[WC] Ti3Co2Au3 [P-62m], under +3.38% shear between [11-20] and [0001]: electronic density of states near the Fermi level (within about 0.2 eV) = 0.755 states/eV per atom
[MACE-MPA-0 (machine-learned potential)] NbSe2 [P63/mmc] (remark: doubtful: it includes the strain energy of another functional's geometry): formation enthalpy = -0.84 eV atom⁻¹
[r2SCAN+rVV10] Cr3As2O8 [P-1] (remark: not the ground state; doubtful: it includes the strain energy of another functional's geometry): formation enthalpy = -1.63 eV atom⁻¹
[HSE06 hybrid DFT] MgZnC [F-43m]: onset energy of strong light absorption (abs. coeff. 10/μm) = 2.997 eV, 589 nm reflectivity = 25.23 %, refractive index n (λ = 589 nm) = 2.991, optical extinction coefficient at a wavelength of 589 nm = 0.271, refractive index n (λ = 193 nm) = 2.500, optical extinction coefficient at a wavelength of 193 nm = 1.809
[MACE-MPA-0 (machine-learned potential)] AuInSb [I4mm]: formation enthalpy = 0.03 eV atom⁻¹
[AM05] Ta [Fd-3m]: electronic density of states near the Fermi level (within about 0.2 eV) = 1.045 states/eV per atom
[DFT-LDA] B2AsN [R3m]: electronic density of states near the Fermi level (within about 0.2 eV) = 0.056 states/eV per atom
[r2SCAN meta-GGA] LaPt2Zn2 [P4/mmm]: formation enthalpy = -0.89 eV atom⁻¹
[GGA-PBEsol] ScV2 [P6/mmm]: stiffness matrix element C13 = 82.46 GPa, stiffness matrix element C33 = 187.3 GPa, stiffness matrix element C44 = 34.53 GPa, νH = 0.345, polycrystalline longitudinal sound velocity = 5.990 km/s, aggregate shear-wave velocity VS = 2.913 km/s
[HSE06 hybrid DFT] As6WO12 [R-3]: formation enthalpy = -1.42 eV atom⁻¹
[rev-vdW-DF2] ordered GeSTe0.5Se0.5 [Pmc21]: formation enthalpy = -0.16 eV atom⁻¹
[HSEsol+SOC] Ca2PdAu3Cd2 [P3m1]: calculated bandgap energy = 0.00 eV
[PBEsol+D3(BJ)-ATM+SOC] vacancy-ordered double perovskite Cs2TeBr6 [Fm-3m]: atomic volume = 33.2 Å^3/atom [measured: volume = 35.71 Å³/atom (diffraction)]
[PBEsol+SOC] CsReCl6 [R-3m], at 3 gigapascals: electronic density of states near the Fermi level (within about 0.2 eV) = 0.532 states/eV per atom, highest spin moment of any atom = 1.339 μ_B, maximum absolute m_orb over all atomic sites = 0.211 μ_B
[optB88-vdW] NbSn2 [Fddd] (remark: doubtful: it includes the strain energy of another functional's geometry): formation enthalpy = -0.13 eV atom⁻¹
[GW (G0W0@PBE)] InAlS3 [R3c], (0001) in-plane biaxial strain of +2%, no out-of-plane cell relaxation: calculated bandgap energy = 2.17 eV
[HSE06 hybrid DFT] H8Mn3P2O12 [P21/c] (remark: not the ground state): magnetization M = 0.60 Bohr magnetons per atom
[DFT-LDA] C20H17ClN2O4 [P1], at 4.5 GPa: reciprocal of the direction-averaged inverse hole effective mass = 2.270 m_0
[HSE06 hybrid DFT] HfSnPt2S8 [P2/m], constrained to the TiSnPt2S8 lattice (remark: doubtful): calculated Eg^dir = 1.393 eV
[HSE06 hybrid DFT] CoSi2 [P6/mmm]: electronic density of states near the Fermi level (within about 0.2 eV) = 0.552 states/eV per atom, average Fermi velocity = 6.050 10⁵ m/s
[HSE06+D3] Ge2H4O2SSe [Pc]: shortest bond length from H to its first coordination sphere = 1.510 Å, first-shell H bond distance (max.) = 1.520 Å
[r2SCAN meta-GGA] UPAs [P4/nmm]: magnetization M = 0.58 Bohr magnetons per atom
[r2SCAN meta-GGA] Sn2Pb3Si3 [Amm2]: atomic volume = 31.3 Å^3/atom
[HSE06 hybrid DFT] Ag2MnSiS4 [I-42m], all spins aligned parallel: calculated bandgap energy = 2.43 eV